Simulation summary

ErMgZn2 (No. 225)
functional: DFT (r2SCAN)
remark: 4f moments left out
total magnetic moment per atom: 0.00 μ_B/atom

tin dioxide (No. 62)
functional: hybrid DFT (HSE06)
calculated electronic band gap: 3.28 eV
measured: SnO2 (P42/mnm): band gap 3.7 eV (n-type)

dolomite-type barium titanium borate (No. 148)
functional: DFT-PBEsol
mass per unit volume: 4.23 g/cm3

LiBi (P4/mmm)
functional: DFT-PBEsol
logarithmic average phonon frequency ω_log: 8.1 meV
intrinsic London penetration depth: 29 nm
coherence length ξ of the defect-free superconductor: 1160 nm
superconducting gap variation over the Fermi surface: 39 %
λ × mean-squared phonon energy: 89 meV²

Ga2O3 (Pbcn)
functional: DFT (r2SCAN)
V/N: 9.4 Å^3/atom
measured: Ga2O3 (C2/m): volume 10.44 Å³/atom (273 K, diffraction)

CoF2 (Fm-3m)
functional: r2SCAN+U
maximum on-site magnetic moment: 2.71 Bohr magnetons
μ0M: 0.00 T
energy of the lowest non-ferromagnetic order relative to the ferromagnetic state: -10 meV per magnetic atom
measured: CoF2 (rutile, P42/mnm): ordered moment 2.57 μB (powder, for Co, neutron diffraction)

LiMgPtSn (F-43m)
functional: anisotropic Eliashberg theory in PBEsol
superconducting critical temperature Tc (anisotropic Migdal–Eliashberg): 0.0 K

Tl3POS3 (No. 160)
functional: r2SCAN+rVV10
V/N: 23.6 Å^3/atom

lutetium nitride (No. 225)
functional: r2SCAN+rVV10
mass per unit volume: 11.92 g/cm3
decomposition energy (negative if stable): -754 meV atom⁻¹
cohesive energy: 6.85 eV per atom
measured: density 11.52 g/cm³ (X-ray density)

Cu2SbS4 (P-3m1)
functional: linear response in PBEsol
dimensionless e-ph coupling constant: 0.51

Na3TeF (No. 194)
functional: DFT (r2SCAN)
V/N: 20.8 Å^3/atom

HfGeTe (P4/nmm)
functional: DFT (r2SCAN)
total magnetic moment per atom: 0.00 μ_B/atom

NaIn(OH)4 (P1)
functional: DFT (r2SCAN)
ε∞: 2.67
wavenumber of the lowest optical phonon at the Γ point: 101 cm^-1
highest Γ-point phonon frequency including LO–TO splitting: 3735 cm^-1

K2GeAs2 (No. 72)
functional: r2SCAN+rVV10
mass per unit volume: 3.31 g/cm3
decomposition energy (negative if stable): -25 meV atom⁻¹
cohesive energy: 2.92 eV per atom

Ag2FeGaTe4 (No. 115), transition: Néel
functional: r2SCAN+rVV10 fit to orders
mean-field T_N from exchange constants fitted to magnetic orderings: 1204 K
Curie-Weiss temperature from energy mapping: -1332 K
spin-wave bandwidth from exchange constants fitted to magnetic orderings: 163 meV
magnon velocity from energy mapping: 61.8 km/s

MoTe2O7 (No. 31)
functional: r2SCAN+rVV10
total magnetic moment per atom: 0.00 μ_B/atom

KSnAs (No. 186)
functional: r2SCAN+rVV10
calculated electronic band gap: 0.73 eV
measured: band gap 0.65 eV (powder, diffuse reflectance)

BaCaSi (Pnma)
functional: DFT (r2SCAN)
mass per unit volume: 3.44 g/cm3
decomposition energy (negative if stable): -39 meV atom⁻¹
cohesive energy: 3.46 eV per atom

BaPdGe (No. 198)
functional: DFT (r2SCAN)
mass per unit volume: 6.67 g/cm3
decomposition energy (negative if stable): -102 meV atom⁻¹
cohesive energy: 4.16 eV per atom
N(EF): 0.22 per eV per atom

ScTeBr (No. 59)
functional: r2SCAN+D4
V/N: 30.7 Å^3/atom

Y2CoRhB4 (No. 11)
functional: DFT (r2SCAN)
V/N: 12.0 Å^3/atom

Rb2(N3)Br (No. 26)
functional: hybrid DFT (HSE06)
calculated electronic band gap: 5.36 eV

Ba(SCN)Cl (No. 11)
functional: HSE06, of the electrons alone, at long wavelengths
double refraction: 0.284
index of refraction: 1.765

MoRu2Be (No. 225)
functional: DFT-PBEsol
logarithmic average phonon frequency ω_log: 21.1 meV
λ × mean-squared phonon energy: 135 meV²